First-principles data

At the PBE level, RuFeTe2Se2 [#10] (+1.5% biaxial strain parallel to (100)) (remark: doubtful) shows a wavenumber of the lowest-lying optical phonon at the Brillouin zone centre (negative if imaginary) of 108.3 cm⁻¹.
At the PBE level, Hf2S [P63/mmc] (at 12 GPa) shows a wavenumber of the lowest-lying optical phonon at the Brillouin zone centre (negative if imaginary) of 79.25 cm⁻¹.
According to MACE-MPA-0+D3(BJ) (machine-learned potential), Li2VNbO6 [R-3] has a wavenumber of the lowest-lying optical phonon at the Brillouin zone centre (negative if imaginary) of -209.3 cm⁻¹.
At the PBE+D3(BJ) level, ordered In$_{0.75}$Ga$_{0.25}$Se$_{0.5}$S$_{0.5}$ [No. 156] (under 3 GPa pressure) shows a wavenumber of the lowest-lying optical phonon at the Brillouin zone centre (negative if imaginary) of 30.20 cm⁻¹.
At the PBEsol level, PbCdSe$_2$ [No. 166] shows a wavenumber of the lowest-lying optical phonon at the Brillouin zone centre (negative if imaginary) of 62.35 cm⁻¹.
According to PET-OMat-S (machine-learned potential), delta-TiCu [P4/mmm] (+2.4% uniaxial strain along [100]) has a wavenumber of the lowest-lying optical phonon at the Brillouin zone centre (negative if imaginary) of 189.0 cm⁻¹.
At the r2SCAN level, Al$_3$PAs$_2$ [No. 119] (-2.25% [100] uniaxial strain) shows a wavenumber of the lowest-lying optical phonon at the Brillouin zone centre (negative if imaginary) of 98.50 cm⁻¹, a direction-averaged optical dielectric constant of 7.883 and a directionally averaged long-wavelength refractive index of 2.808.
At the SCC-DFTB (tight binding) level, BC8 Si (under 1.5 GPa pressure) shows a wavenumber of the lowest-lying optical phonon at the Brillouin zone centre (negative if imaginary) of 168.8 cm⁻¹.
According to PBE, WC-type MoP (under 10 GPa pressure) has a wavenumber of the lowest-lying optical phonon at the Brillouin zone centre (negative if imaginary) of 421.4 cm⁻¹.
According to PET-OMat-S (machine-learned potential), CoNi$_3$Ge$_2$Si$_2$ [No. 6] has a wavenumber of the lowest-lying optical phonon at the Brillouin zone centre (negative if imaginary) of 123.7 cm⁻¹.
According to PET-OMat-S (machine-learned potential), ordered RuGe$_{0.5}$Si$_{0.5}$ [No. 123] has a wavenumber of the lowest-lying optical phonon at the Brillouin zone centre (negative if imaginary) of 95.14 cm⁻¹.
At the MACE-MPA-0 (machine-learned potential) level, Mg2Zn3O5 [R3m] shows a wavenumber of the lowest-lying optical phonon at the Brillouin zone centre (negative if imaginary) of 62.49 cm⁻¹.
According to r2SCAN, TiSi2O6 [C2] (+2% biaxial strain in the (100) plane, other dimensions held) has a wavenumber of the lowest-lying optical phonon at the Brillouin zone centre (negative if imaginary) of 77.57 cm⁻¹, a direction-averaged optical dielectric constant of 2.710 and a directionally averaged long-wavelength refractive index of 1.646.
According to MACE-MPA-0 (machine-learned potential), TaNbC [No. 164] has a wavenumber of the lowest-lying optical phonon at the Brillouin zone centre (negative if imaginary) of 59.14 cm⁻¹.
According to PBE, TiSiO$_4$ [No. 65] (+2.4% axial strain along [100] at fixed cross-section) has a wavenumber of the lowest-lying optical phonon at the Brillouin zone centre (negative if imaginary) of -142.6 cm⁻¹.
At the PBEsol level, MgCoGeO$_4$ [No. 74] shows a wavenumber of the lowest-lying optical phonon at the Brillouin zone centre (negative if imaginary) of 142.4 cm⁻¹.
According to PET-OMat-S (machine-learned potential), Mg$_2$ReB$_6$ [No. 191] has a wavenumber of the lowest-lying optical phonon at the Brillouin zone centre (negative if imaginary) of 97.79 cm⁻¹.
According to MACE-MPA-0 (machine-learned potential), Mg$_4$TeO$_7$ [No. 216] has a wavenumber of the lowest-lying optical phonon at the Brillouin zone centre (negative if imaginary) of 98.72 cm⁻¹.
According to MACE-MPA-0 (machine-learned potential), BaSr$_2$Ru$_3$O$_9$ [No. 123] has a wavenumber of the lowest-lying optical phonon at the Brillouin zone centre (negative if imaginary) of 63.90 cm⁻¹.
According to PBE, BaTiO3 [P4mm] (on the lattice of PbTiO3) has a wavenumber of the lowest-lying optical phonon at the Brillouin zone centre (negative if imaginary) of 152.1 cm⁻¹, a direction-averaged optical dielectric constant of 5.250 and a directionally averaged long-wavelength refractive index of 2.291. Experiment gives unstrained BaTiO3 (P4mm) a refractive index of 2.4 (average). Experiment gives unstrained BaTiO3 (tetragonal perovskite, P4mm) an electronic permittivity of 5.3 (single crystal, ellipsometry).
According to MACE-MPA-0 (machine-learned potential), Ag$_2$CuSn [No. 119] has a wavenumber of the lowest-lying optical phonon at the Brillouin zone centre (negative if imaginary) of 78.26 cm⁻¹.
At the PET-OMat-S (machine-learned potential) level, Fe2Co2Pd3Ni [P2/m] shows a wavenumber of the lowest-lying optical phonon at the Brillouin zone centre (negative if imaginary) of 39.37 cm⁻¹.
At the PBE level, InF3 [Pm-3m] (on the lattice of ScF3) (remark: doubtful) shows a wavenumber of the lowest-lying optical phonon at the Brillouin zone centre (negative if imaginary) of 37.43 cm⁻¹.
At the PBEsol+D3(BJ) level, alpha-HgS (biaxially strained by -1.5% in the (10$\bar{1}$0) plane) shows a wavenumber of the lowest-lying optical phonon at the Brillouin zone centre (negative if imaginary) of 51.85 cm⁻¹.
At the vdW-DF2 level, GaSbN2 [P3m1] (at 0.5 GPa) shows a wavenumber of the lowest-lying optical phonon at the Brillouin zone centre (negative if imaginary) of 64.36 cm⁻¹.
According to PET-OMat-S (machine-learned potential), ordered Sc$_{0.5}$In$_{0.5}$N [No. 166] (biaxially strained by -2.4% in the (0001) plane) has a wavenumber of the lowest-lying optical phonon at the Brillouin zone centre (negative if imaginary) of 137.1 cm⁻¹.
At the MACE-MPA-0 (machine-learned potential) level, Fe$_9$PtSn$_2$ [No. 65] shows a wavenumber of the lowest-lying optical phonon at the Brillouin zone centre (negative if imaginary) of 54.88 cm⁻¹.
According to PBEsol, Al$_3$Sb [No. 139] (remark: doubtful: differences from other cells or methods may come from unequal k-meshes, smearings or other settings) has a wavenumber of the lowest-lying optical phonon at the Brillouin zone centre (negative if imaginary) of -25.75 cm⁻¹.
At the PBEsol level, wurtzite SiC (biaxially strained by -1% in the (11$\bar{2}$0) plane) shows a wavenumber of the lowest-lying optical phonon at the Brillouin zone centre (negative if imaginary) of 250.1 cm⁻¹.
At the SevenNet-l3i5 (machine-learned potential) level, ZnAl$_2$O$_4$ spinel [No. 227] shows a wavenumber of the lowest-lying optical phonon at the Brillouin zone centre (negative if imaginary) of 184.7 cm⁻¹.
At the LDA level, a sheet of CdO shows a wavenumber of the lowest-lying optical phonon at the Brillouin zone centre (negative if imaginary) of 74.38 cm⁻¹.
According to SevenNet-l3i5 (machine-learned potential), Cr3NiAs4 [P-3m1] has a wavenumber of the lowest-lying optical phonon at the Brillouin zone centre (negative if imaginary) of 82.88 cm⁻¹.